Crystal; Symmetry; System; Functional; Mean atomic volume [Å³ per atom]; experimental value
monoclinic RuSi; C2/m; -; GGA-PBEsol; 14.5; -
orthorhombic La₂Zn₂GeIn; Amm2; -; HSE12s; 24.8; -
PbSn4SeTe4; I4mm; -; HSE; 32.1; -
tetragonal Al₅GaSn; P4/mmm; -; r²SCAN; 18.9; -
orthorhombic HfPd₂; Fddd; -; r²SCAN; 16.7; -
cubic NdNi₄In; F-43m; -; MACE-MPA-0 (machine-learned potential); 15.3; -
monoclinic ordered Hf₀.₅Ti₀.₅Se₂; P2/m; at 1 GPa; LDA; 21.0; -
tetragonal Ti₃RePd₂; P4/mmm; -; r2SCAN+rVV10; 15.3; -
rhombohedral Be₂Zn₃Se₅; R3m; -; r²SCAN; 20.5; -
trigonal Cd₃Zn₃S₂Te₄; P3m1; -; r²SCAN; 28.6; -
orthorhombic LaLuIr₄B₄N₂; Cmmm; -; GGA-PBEsol; 12.3; -
low-pressure Mg₃BN₃; -; -0.75% biaxial strain in the (0001) plane; GGA-PBEsol; 12.2; unstrained Mg3BN3 (P63/mmc): volume 12.46 Å³/atom (diffraction)
cubic CTe₂; Pa-3; -; rVV10; 34.8; -
trigonal HfSn₂S₃Se₃; P3m1; -; rVV10; 25.0; -
cubic PdAl₂; Fm-3m; -; PET-MAD-S 1.6 (machine-learned potential); 17.3; -
trigonal LaAuSb; P3m1; -; PET-MAD-S 1.6 (machine-learned potential); 27.4; LaAuSb (P63/mmc): volume 26.13 Å³/atom (295 K, diffraction)
hexagonal NbIrCo; P6₃/mmc; at 12 GPa; LDA; 12.9; -
tetragonal VPd₂Ag; P4/mmm; -; PET-OMat-S (machine-learned potential); 15.4; -
tetragonal PdAgSn₄; P4/mmm; -; HSE; 24.0; -
Sc3Pt2; P-3m1; -; r²SCAN; 20.3; -
tetragonal PtAgCu₆; P4/mmm; -; GGA-PBEsol; 12.5; -
tetragonal CsZnTlF₄; I4mm; +1% uniaxial strain along [001]; SevenNet-0 (machine-learned potential); 19.5; -
orthorhombic Nb₂Pd; Fmmm; -; HSE12s; 16.6; -
monoclinic CsSiH₂; C2; -; PET-OMAD-S (machine-learned potential); 26.0; -